DFT results

orthorhombic Al1 Li1 Nd4 O8 (Cmmm, no. 65) by r²SCAN (remark: 4f levels left out) => calculated VBM–CBM gap 2.83 eV
orthorhombic Pd1 Rb2 S1 (Cmcm, no. 63) by HSE => calculated VBM–CBM gap 1.20 eV
Ba4CaTeO8 (Cmmm) by HSE => calculated VBM–CBM gap 4.24 eV
CsRbHg (R3m) by r²SCAN => calculated VBM–CBM gap 0.00 eV
Ba3BiO5 (P4/m) by HSE => calculated VBM–CBM gap 0.30 eV
SrZn2O3 (Immm) by HSE => calculated VBM–CBM gap 2.98 eV
thenardite-type Ag2SO4 by r²SCAN => calculated VBM–CBM gap 1.63 eV [expt.: band gap 3.86 eV (orthorhombic, powder, 300 K, UV-vis-NIR diffuse reflectance)]
GaTe (R3m) by HSE => calculated VBM–CBM gap 0.98 eV [expt.: GaTe (C2/m): band gap 1.8 eV (0 K)]
orthorhombic Al4 C4 Ge1 (Pnnm, no. 58) by r²SCAN => calculated VBM–CBM gap 1.26 eV
hexagonal Ag1 Al1 O4 Si1 (P6_3, no. 173) by HSE => calculated VBM–CBM gap 3.95 eV
orthorhombic Ga1 Te1 Y2 (Cmcm, no. 63) by r2SCAN+rVV10 => calculated VBM–CBM gap 0.00 eV
Co4SiP3 (Pm) by HSE => calculated VBM–CBM gap 0.00 eV
monoclinic Nb1 O5 Ta1 (C2, no. 5) by HSE => calculated VBM–CBM gap 4.32 eV
monoclinic O3 Rb2 Ti1 (C2/m, no. 12) by r²SCAN => calculated VBM–CBM gap 3.95 eV
orthorhombic Al1 In2 P3 (Imm2, no. 44) by HSE => calculated VBM–CBM gap 2.14 eV
trigonal As2 F6 Hg6 S2 Si1 (P3m1, no. 156) by G0W0 with spin-orbit coupling => calculated VBM–CBM gap 3.09 eV
monoclinic Bi1 La1 O9 W2 (P2_1/c, no. 14) by HSE => calculated VBM–CBM gap 3.15 eV
rhombohedral Ag1 Cs1 Te1 (R-3, no. 148) by HSE => calculated VBM–CBM gap 1.99 eV
pyrochlore Ca2Os2O7 by r2SCAN+U => calculated VBM–CBM gap 0.88 eV [expt.: Ca2Os2O7 (Imma): optical gap 0.24 eV (roughly, a direct gap, at 20 K, by linear extrapolation of optical conductivity, on a polycrystal)]
rhombohedral Hf1 Na2 Te3 (R-3, no. 148) by G0W0 with spin-orbit coupling => calculated VBM–CBM gap 1.59 eV
face-centered cubic Cd by r²SCAN => calculated VBM–CBM gap 0.00 eV [expt.: Cd (P63/mmc): band gap 0 eV (a metal, no gap)]
monoclinic Ca1 Ge2 Mg1 O6 (C2/c, no. 15) by HSE => calculated VBM–CBM gap 5.17 eV
rhombohedral Ga2 La2 Ru5 (R-3m, no. 166) by r²SCAN => calculated VBM–CBM gap 0.00 eV
cubic Hf7 N8 Sr1 (Fm-3m, no. 225) by r²SCAN => calculated VBM–CBM gap 0.00 eV